DFT results

| compound | symmetry | system | functional | result | observed |
|---|---|---|---|---|---|
| MnO2 | Pbcn | - | r2SCAN+U | site magnetic moment (max.) 2.51 Bohr magnetons; magnetic polarization J 0.00 T; FM stabilisation energy against the most favourable competing order -13 meV per magnetic atom | MnO2 (rutile, P42/mnm): ordered moment = 2.34 μB (for Mn, neutron scattering) |
| CuHg2Be2GaTe6 | P21 | - | r2SCAN+rVV10 | total magnetic moment per atom 0.00 Bohr magnetons per atom | - |
| NaCuSnTe2 | Pnma | - | r2SCAN+rVV10 | theoretical VBM–CBM gap 0.96 eV | - |
| Bi2TeS2 | R-3m | - | HSE06+D3 | total magnetic moment per atom 0.00 Bohr magnetons per atom | - |
| NiRhPb3 intermetallic | Pnma | - | DFT (r2SCAN) | volume 22.0 Å3/atom | - |
| molybdenum oxide (Mo5O12) | P213 | - | hybrid DFT (HSE06) | ΔE_f -1.91 eV/atom | - |
| cobalt nickel germanide (Co4NiGe) | C2/m | - | DFT (r2SCAN) | site magnetic moment (max.) 2.05 Bohr magnetons; magnetic polarization J 1.29 T; modulus of the electron spin polarization P(E_F) 56 %; FM stabilisation energy against the most favourable competing order 19.8 meV per magnetic atom | - |
| manganese iron silicide (Mn3Fe2Si3) | P63/mcm | - | DFT (r2SCAN) | elastic shear modulus 91 GPa; Young modulus 229 GPa | - |
| thallium yttrium oxide (Tl3YO6) | Ia-3 | - | DFT (r2SCAN) | ΔE_f -1.52 eV/atom | - |
| Sc8As4S3 | C2/m | - | DFT (r2SCAN) | ΔE_f -1.69 eV/atom | - |
| titanium vanadium carbide (TiVC2) | I41/amd | dilute Cu solute | DFT (r2SCAN) | solution enthalpy ΔH_sol of copper 2.86 eV; enthalpy of solution of Cu at saturation 2.86 eV; relaxation volume of the Cu solute 9.0 Å3; solution enthalpy difference (at saturation minus from the element) 0.00 eV | - |
| lanthanum zinc nitride (LaZn3N3) | P63/mmc | - | DFT (r2SCAN) | elastic shear modulus 73 GPa; Young modulus 187 GPa | - |